Boltzmann equation in r2SCAN run on Ag₂MgSiTe₄ (I-42m) finished: off-diagonal share of the lattice thermal conductivity at 300 K from r2SCAN Boltzmann transport = 7.44 %, κL,max/κL,min at 300 K (r2SCAN, BTE) = 1.42, lowest directional κL at 300 K (r2SCAN, phonon BTE) = 0.94 W m-1 K-1, average phonon linewidth-to-frequency ratio at 300 K from the Boltzmann transport equation with r2SCAN = 3.88 %, BTE-calculated mean phonon thermal conductivity κph at 300 K using the r²SCAN functional = 1.20 W m-1 K-1
DFT (PBEsol) run on TiCu (P4/nmm) finished: formation energy per atom = 0.01 eV/atom
DFT (r2SCAN) run on Sr3Zn3Al (C2/m) finished: shear modulus = 15 GPa, Young modulus = 39 GPa
DFT (r2SCAN) run on Cu₂ZnSnTe₃Se (Cm) finished: formation energy per atom = -0.31 eV/atom
r2SCAN+rVV10 run on β-BaZn₂As₂ (I4/mmm) finished: calculated band gap = 0.00 eV [lab value: band gap 0.23 eV (tetragonal ThCr2Si2-type (beta), ceramic, four-probe dc conductivity)]
DD-RSH-CAM with spin-orbit coupling run on Sc₂ZrO₅ (Cmcm) finished: calculated band gap = 7.83 eV
r2SCAN+rVV10 run on Cs₂TlMgBr₆ (Fm-3m) finished: net magnetization = 0.00 Bohr magnetons per atom
DFT (r2SCAN) run on Cu₂ZnSiTe₂S₂ (Fmm2) finished: net magnetization = 0.00 Bohr magnetons per atom